DFT results

Calculations on hexagonal LiZnSb (P63mc) with r2SCAN yield a heat of formation of -0.45 eV per atom.

With r2SCAN, we obtain for NaTl2PO4 (P2_1/m) a heat of formation of -1.89 eV per atom.

With r2SCAN, we obtain for SmPO4 (P6_222) a heat of formation of -3.24 eV per atom. Experiment gives SmPO4 (monazite, P21/c) a formation enthalpy of -1966 kJ/mol (powder, 298.15 K, high temperature drop solution calorimetry).

With r²SCAN+rVV10, we obtain for Na4SrSb2 (R-3m) a heat of formation of -0.73 eV per atom.

With r²SCAN+rVV10, we obtain for Hg4SbCl5 (P1) a heat of formation of -0.68 eV per atom.

With PBE, we obtain for V2Ni2Al (I4/mmm) a heat of formation of -0.27 eV per atom.

Calculations on Tl5BiGe2I12 (R3) with optB86b-vdW yield a heat of formation of -0.46 eV per atom.

Calculations on CsNb9Se18 (C2/m) with r2SCAN yield a heat of formation of -1.00 eV per atom.

With r²SCAN+rVV10, we obtain for Ru2Ge3 (Pbcn) a heat of formation of -0.35 eV per atom.

Calculations on HfGe (Cmcm) with r2SCAN yield a heat of formation of -0.66 eV per atom.

Calculations on BaBi2Sb (P4/mmm) with r2SCAN yield a heat of formation of -0.51 eV per atom.

Calculations on RbBa2Nb3O10 (P4/mmm) with r2SCAN yield a heat of formation of -3.04 eV per atom.

Calculations on Th2(CN2)N2 (P-3m1) with r2SCAN yield a heat of formation of -1.47 eV per atom.

With r2SCAN, we obtain for CuTeSe (P3m1) a heat of formation of -0.01 eV per atom.

With r2SCAN, we obtain for AuGa2 (Fm-3m) a heat of formation of -0.23 eV per atom.

Calculations on Na2PbTeO6 (R-3) with r2SCAN yield a heat of formation of -1.36 eV per atom.

Calculations on LiPO3 (Cc) with r2SCAN yield a heat of formation of -2.44 eV per atom. In the lab, LiPO3 (monoclinic, P2/c) shows a formation enthalpy of -1254.8 kJ/mol (298 K).

Calculations on SrCd2Sb2 (P-3m1) with r²SCAN+rVV10 yield a heat of formation of -0.64 eV per atom.

Calculations on Mo5Ge3 (I4/mcm) with r2SCAN yield a heat of formation of -0.10 eV per atom.

With r2SCAN, we obtain for W2TcAlSi5 (P4/nmm) a heat of formation of -0.43 eV per atom.

With r²SCAN+rVV10, we obtain for Cs2TlAlCl6 (Fm-3m) a heat of formation of -1.98 eV per atom.

With PBE, we obtain for YRhP (P6_3/mmc) a heat of formation of -1.25 eV per atom.

With r2SCAN, we obtain for TlSbS2 (C2/c) a heat of formation of -0.40 eV per atom.

With r2SCAN, we obtain for LiAsTe2 (P3m1) a heat of formation of -0.36 eV per atom.